{"formula": "Na₃Si₃N₅", "sg": "#2", "xc": "r²SCAN", "formation energy [eV/atom]": -0.96}
{"formula": "paraelectric barium monoaluminate", "xc": "r²SCAN+rVV10", "formation energy [eV/atom]": -3.36, "observed": "BaAl2O4 (P63): formation enthalpy = -2324 kJ/mol (298 K, Kubaschewski's thermochemical tables)"}
{"formula": "HfCu", "sg": "#11", "case": "nonmagnetic calculation", "xc": "rev-vdW-DF2", "formation energy [eV/atom]": -0.13}
{"formula": "LiMn₃Br₈", "sg": "#166", "xc": "r²SCAN+rVV10", "formation energy [eV/atom]": -1.21}
{"formula": "Mg₂CoNb₂O₈", "sg": "#15", "xc": "r²SCAN", "formation energy [eV/atom]": -2.68}
{"formula": "ScIr₃B₂", "sg": "#191", "xc": "r²SCAN", "formation energy [eV/atom]": -0.69}
{"formula": "BaRh6Si4", "sg": "P-6m2", "xc": "r²SCAN", "formation energy [eV/atom]": -0.83}
{"formula": "Dy₃GaO₆", "sg": "#36", "xc": "r²SCAN0", "formation energy [eV/atom]": -3.53}
{"formula": "Co₂PdTe₆", "sg": "#162", "xc": "r²SCAN+rVV10", "formation energy [eV/atom]": -0.24}
{"formula": "KLa2NbO6", "sg": "C2/m", "xc": "r²SCAN", "formation energy [eV/atom]": -3.29}
{"formula": "CaTiN₂", "sg": "#129", "xc": "r²SCAN+rVV10", "formation energy [eV/atom]": -1.70}
{"formula": "chalcopyrite lithium selenogallate", "xc": "r²SCAN", "formation energy [eV/atom]": -1.06}
{"formula": "TaGaAl₂", "sg": "#139", "xc": "r²SCAN", "formation energy [eV/atom]": -0.35}
{"formula": "Sc₃Co₃Al", "sg": "#63", "xc": "r²SCAN", "formation energy [eV/atom]": -0.30}
{"formula": "ZnBeGe₂N₄", "sg": "#7", "xc": "r²SCAN+rVV10", "formation energy [eV/atom]": -0.59}
{"formula": "Li₃MgGe", "sg": "#160", "xc": "r²SCAN+rVV10", "formation energy [eV/atom]": -0.28}